C6H11BrO2 (P21/c): calculated and measured properties

### Volume
| source | value | notes |
|---|---|---|
| r2SCAN+rVV10 | 9.11 Å³/atom | calculated |
| experiment | 9.80 Å³/atom | 200 K, diffraction |